Simulation summary

At the r²SCAN+rVV10 level, AlBN2 (Amm2) shows a computed band gap of 2.97 eV. According to LDA, ordered PdSe$_{1.5}$S$_{0.5}$ (#7) (at a pressure of 2 GPa) has a density of states within about 0.4 eV of the Fermi energy of 0.558 states/eV per atom. In the lab, unstrained Li2MnF6 (P-3m1) shows a volume of 10.44 Å³/atom (diffraction). At the PBEsol level, Li$_{2}$MnF$_{6}$ (#136) ((001)-plane biaxial strain: -2.4%) shows a cell volume per atom of 9.8 Å³/atom. According to PBE, Fe$_{3}$CoPt$_{4}$ (#12) has an a of 9.279 Å, a lattice constant b of 5.438 Å, a lattice constant c of 4.639 Å, a crystal density of 15.03 g/cm3, an average distance from each atom to its closest neighbor of 2.674 Å and an interaxial angle β in the conventional cell of 108.2 deg. At the PET-OMAD-S (machine-learned potential) level, ScAlIn$_{2}$N$_{4}$ (#10) ((001)-plane biaxial strain: +2%) shows an E$_{strain}$ of 11.18 meV per atom and a mean in-plane stress σ$_{∥}$ (positive = tensile) of 7.791 GPa. At the PET-OMat-S (machine-learned potential) level, FeAlNAs (P3m1) (remark: not the ground state) shows a cell volume per atom of 15.8 Å³/atom. Experiment gives WSe2 (P63/mmc) at ambient pressure a smallest direct gap of 1.69 eV (0 K, reflectance of the A exciton). According to r2SCAN, 2H-WSe2 (P63/mmc) (at 3 GPa) has a computed E$_{g}$^dir of 1.766 eV. Experiment gives unstrained AgAlTe2 (I-42d) a volume of 29.31 Å³/atom (diffraction). At the PBE level, chalcopyrite AgAlTe$_{2}$ ((001)-plane biaxial strain: -0.8%) shows a cell volume per atom of 31.2 Å³/atom.